Calculated properties

Compound & Symmetry & System & observed & Method & Remark & Average volume per atom [Å³ per atom] \\
\hline
stishovite (SiO2) & P42/mnm & at 1.5 GPa & SiO2 (P42/mnm) at ambient pressure: volume 7.77 Å³/atom (diffraction) & BKS (force field) & - & 7.6 \\
HfTi2N3 & I4/mmm & +1.2% biaxial strain in the (100) plane & - & SevenNet-0 (machine-learned potential) & - & 10.6 \\
MoP & P63/mmc & -3% uniaxial strain along [1-100] & unstrained MoP (P-6m2): volume 14.35 Å³/atom (diffraction) & DFT (PBE) & - & 14.3 \\
Cd3S2Se & C2 & - & - & r2SCAN+rVV10 & doubtful & 21.0 \\
Nb6WC2N5 & P3m1 & +1% biaxial strain in the (0001) plane & - & DFT (PBEsol) & - & 10.9 \\
BiSb5Te9 & Cm & -1.2% biaxial strain in the (001) plane & - & PBE+D3(BJ) & - & 31.5 \\
GaAl2AsSb2 & P3m1 & -1.5% biaxial strain in the (0001) plane & - & SevenNet-0 (machine-learned potential) & - & 27.2 \\
Hf2Ti2VSi3 & Pm & +0.75% biaxial strain in the (010) plane & - & PET-OMat-S (machine-learned potential) & - & 16.7 \\
BaSrTiSnO6 & F-43m & - & - & DFT (PBE) & - & 13.7 \\
Mn5SbCo2O12 & C2/m & - & - & PBE+U & - & 10.4 \\
WAl2 & Fm-3m & - & - & EAM (force field) & - & 22.0 \\
ordered Sn0.25Si0.75 & R3m & - & - & PET-OMat-S (machine-learned potential) & - & 23.9 \\
MnFe2Pt9 & P4/mmm & - & - & DFT (LDA) & - & 14.1 \\
WNb2 & P-3m1 & +0.5% biaxial strain in the (0001) plane & - & DFT (PBE) & - & 17.3 \\
ordered W0.5Mo0.5O2 & P-6m2 & - & - & PBE+D3(BJ) & - & 11.5 \\
L10 FeNi & P4/mmm & -1% biaxial strain in the (001) plane & unstrained FeNi (P4/mmm): volume 11.49 Å³/atom (diffraction) & PET-OMat-S (machine-learned potential) & - & 11.1 \\